DFT results

Formula & Symmetry & Case & Functional & Result & experimental value \\
\hline
LaGdO$_3$ & P-3m1, no. 164 & - & r2SCAN meta-GGA & formation energy -3.67 eV/atom & - \\
WOs$_3$B & P6$_3$/mmc, no. 194 & - & r2SCAN meta-GGA & bulk modulus 368 GPa & - \\
Cu$_3$PS$_4$ & I-42m, no. 121 & - & HSE06 hybrid DFT & magnetic moment 0.00 μB/atom & - \\
Ba$_2$AgO$_2$Cl & P-6m2, no. 187 & - & r²SCAN+rVV10 & calculated band gap 2.88 eV & - \\
TiS & R-3m, no. 166 & - & DFT (PBE) & formation energy -1.35 eV/atom & TiS (NiAs type, P63/mmc): formation enthalpy = -271.96 kJ/mol (298 K) \\
RbLuMg$_2$Se$_4$ & R-3m, no. 166 & - & r²SCAN+rVV10 & volume 27.7 Å³/atom & - \\
ZrMnGe & P-62m & - & r2SCAN meta-GGA & largest atomic moment 3.50 μB; magnetisation 0.65 T; size of the spin polarisation at Fermi level 1 %; lead of parallel spins over the best other order 96 meV per magnetic atom & - \\
rutile MgF$_2$ & P4$_2$/mnm, no. 136 & - & DFT (PBE) & density 3.03 g/cm³; energy above competing phases -3520 meV/atom; cohesive energy 4.79 eV/atom & density = 3.18 g/cm³ (sellaite), cohesive energy = 4.91 eV per atom (heats of formation) \\
Zr$_3$Ti$_2$GaAl$_3$ & P6$_3$/mcm, no. 193 & - & r2SCAN meta-GGA & density 5.15 g/cm³; energy above competing phases 64 meV/atom; cohesive energy 4.91 eV/atom; states at Fermi level 0.80 per eV per atom & - \\
BaCrFeAs$_2$ & I-4m2, no. 119 & - & DFT (PBE) & magnetic moment 0.00 μB/atom & - \\
Ge & F-43m, no. 216 & - & r2SCAN meta-GGA & volume 23.7 Å³/atom & Ge (Fd-3m): volume = 22.64 Å³/atom (298 K, diffraction) \\
Sr$_2$Co$_2$O$_5$ & Pmmm, no. 47 & - & r²SCAN linear response, Monte Carlo & Néel temperature by linear response 683 K & SrCoO2.5 (Ima2): Néel temperature = 537 K (by differential scanning calorimetry, on a polycrystal) \\
Fe7O10 & C2/m & - & r²SCAN+U & magnetic moment 0.00 μB/atom & - \\
LaNiP & I4$_1$md, no. 109 & - & r2SCAN meta-GGA & bulk modulus 112 GPa & - \\
CrReO$_4$ & C2/m, no. 12 & - & r²SCAN+rVV10 & formation energy -2.07 eV/atom & - \\
K2AlCl4F & P4/mmm & - & HSE06 hybrid DFT & calculated band gap 6.28 eV & - \\
Cs$_4$HgBi$_2$ & P2$_1$/m, no. 11 & - & r²SCAN+rVV10 & formation energy -0.52 eV/atom & - \\
CsK$_2$Au$_5$ & P6$_3$/mmc, no. 194 & - & r2SCAN meta-GGA & magnetic moment 0.00 μB/atom & - \\
Lu$_2$O$_3$ & Pnma, no. 62 & no spin & DFT (PBE) & volume 13.5 Å³/atom & Lu2O3 (I213): volume = 14.02 Å³/atom (diffraction) \\
CuS & F-43m, no. 216 & - & DFT (PBE) & formation energy -0.20 eV/atom & CuS (P63/mmc): formation enthalpy = -53.1 kJ/mol (298 K) \\
Cs$_2$NiI$_4$ & I4/mmm, no. 139 & - & r²SCAN+U & largest atomic moment 1.53 μB; magnetisation 0.00 T; lead of parallel spins over the best other order -118 meV per magnetic atom & - \\
EuOs$_2$Si$_2$ & I4/mmm, no. 139 & - & r2SCAN meta-GGA & largest atomic moment 6.69 μB; magnetisation 0.93 T; size of the spin polarisation at Fermi level 38 %; lead of parallel spins over the best other order 22 meV per magnetic atom & - \\
pyr-FeF$_3$ & - & - & r2SCAN meta-GGA & formation energy -2.59 eV/atom & FeF3 (D0_12, R-3c): formation enthalpy = -1041.8 kJ/mol, or -2.6994 eV/atom (298 K) \\
RhOCl & Pmmn & - & r²SCAN+rVV10 & magnetic moment 0.00 μB/atom & - \\